[DFT-r2SCAN] orthorhombic YAlO3, (121) face: surface energy per unit area = 1.66 J/m²
[DFT-r2SCAN] MgGa2Se4 [I-4]: B0 = 38 GPa
[r²SCAN+rVV10] RbNa2P [Fm-3m]: formation enthalpy = -0.38 eV per atom
[DFT-r2SCAN] YHf2N3 [P-3m1], (10-13) face: surface energy per unit area = 1.78 J/m²
[DFT-r2SCAN] Sr2Cu2CoO2S2 [I4/mmm]: volume = 15.7 Å^3/atom [measured: volume 15.68 Å³/atom (diffraction)]
[DFT-r2SCAN] Ca5Se4S [Immm]: shear elastic modulus = 37 GPa, Young's modulus (Y) = 91 GPa
[HSE06, on r²SCAN+rVV10's cells] 2H-AlN: HSE06 bandgap shift for an in-plane strain of +1% = -219.7 meV
[DFT-r2SCAN] CrNi4 [I4/m]: volume = 10.8 Å^3/atom